Simulation summary

cadmium sulfide (CdS) (space group P6₃mc), at 1.5 GPa; HSE06@PBE; calculated energy band gap: 2.0 eV [experimental value: CdS (phase not stated) at ambient pressure: band gap 2.42 eV (direct, bulk)]
GeSi3 (space group Pm); DFT-LDA; calculated energy band gap: 0.5 eV
ordered W₀.₅Mo₀.₅O₃ (space group P4mm); r2SCAN meta-GGA; calculated energy band gap: 0.4 eV
SrPbZr₂O₆ (space group Pmm2), at 7.5 GPa; DFT (PBE); calculated energy band gap: 3.4 eV
molybdenum diselenide (MoSe₂), nanosheet, biaxially strained in plane by +3%; DFT (PBE); calculated energy band gap: 0.0 eV
rhombohedral perovskite potassium niobate; PBE0; calculated energy band gap: 4.3 eV
ordered BaZr₀.₅Ti₀.₅O₃ (space group P4/mmm), (100) plane strained biaxially by +1%; DFT (PBEsol); calculated energy band gap: 2.2 eV [experimental value: unstrained BaZr0.5Ti0.5O3 (alloy, Pm-3m): band gap 3.3 eV (diffuse reflectance)]
KTlAl₂Cl₈ (space group Cmmm); HSE06 hybrid DFT; calculated energy band gap: 5.1 eV
perovskite potassium magnesium fluoride (space group Pm-3m), +1.5% uniaxial strain parallel to [110]; HSE06@PBE; calculated energy band gap: 9.5 eV
Sr₃AsSb (space group Pm-3m), at 1.5 GPa; DFT (PBEsol); calculated energy band gap: 0.2 eV
Ta₃NiSi₄ (space group Pm); DFT (PBEsol); calculated energy band gap: 0.0 eV
gallium oxide (Ga₂O₃) (space group R3m), lattice parameters set to Al₂O₃ values; HSE06 hybrid DFT; calculated energy band gap: 5.0 eV [experimental value: unstrained Ga2O3 (phase not stated): band gap 4.6 eV (probably optical gap)]
GeSiCSn (space group Cm), (001) plane strained biaxially by -1.5%; DFT-LDA; calculated energy band gap: 0.0 eV
cesium magnesium iodide (CsMgI₃) (space group P6₃/mmc); DFT (PBE); calculated energy band gap: 3.2 eV [experimental value: band gap 4.8 eV (CsNiCl3 type, approximate value)]
ordered Sc₀.₅Al₀.₅N (space group P3m1); HSE06 hybrid DFT; calculated energy band gap: 4.5 eV
Nb₃MoN₄ (space group Pmm2), +4.5% uniaxial strain parallel to [010]; r2SCAN meta-GGA; calculated energy band gap: 0.0 eV
zinc-blende aluminum arsenide (space group F-43m), (001) plane strained biaxially by -0.75%; GW (G₀W₀@LDA); calculated energy band gap: 1.9 eV [experimental value: unstrained AlAs (sphalerite, F-43m): band gap 2.23 eV (298 K)]
Ca₂SrSnF₈ (space group P4mm); PBE+D3(BJ); calculated energy band gap: 3.8 eV
NbWCo₄ (space group F-43m); DFT (PBE); calculated energy band gap: 0.0 eV
CuAu-type In₀.₅Ga₀.₅P, (001) plane strained biaxially by +1%; HSE06@PBE; calculated energy band gap: 1.4 eV [experimental value: unstrained In0.5Ga0.5P (alloy, F-43m): band gap 1.9 eV (295 K)]
ordered MoSe₀.₅Te₁.₅ (space group P3m1); GW (G₀W₀@PBE); calculated energy band gap: 0.9 eV
Zr₄Al₃C₆ (space group P6₃/mmc), at 5 GPa; vdW-DF-C09; calculated energy band gap: 0.0 eV
LaYRh6Ga4 (space group P6/mmm); DFT (PBE); calculated energy band gap: 0.0 eV
orthorhombic zinc germanium nitride (space group Pna2₁), (001) plane strained biaxially by -1.2%; DFT (PBE); calculated energy band gap: 1.7 eV [experimental value: unstrained ZnGeN2 (orthorhombic, Pna21): band gap 3.3 eV]
RuIrSi₄ (space group P4/mmm); WC; calculated energy band gap: 0.0 eV
VCrB₇C (space group Pm), (001) plane strained biaxially by +0.75%; WC; calculated energy band gap: 0.0 eV
Lu₂TaPO₈ (space group Cm); HSE06+D3(BJ); calculated energy band gap: 4.5 eV
Ti₅SiN₈ (space group F-43m), (001) plane strained biaxially by -1%; DFT (PBE); calculated energy band gap: 0.4 eV
ordered AgNaCl₁.₅Br₀.₅ (space group Pmm2), (001)-plane biaxial strain: +2.4%, cell clamped out of plane; PBE0@PBE; calculated energy band gap: 4.4 eV
face-centered cubic cadmium; RPBE; calculated energy band gap: 0.0 eV [experimental value: Cd (P63/mmc): band gap 0 eV (a metal, no gap)]
ordered Zr₀.₅Ti₀.₅NiSi₂ (space group Pm), (010) plane strained biaxially by +4.5%; WC; calculated energy band gap: 0.0 eV
CaMgHf₂P₄ (space group P4/mmm); LAK; calculated energy band gap: 0.0 eV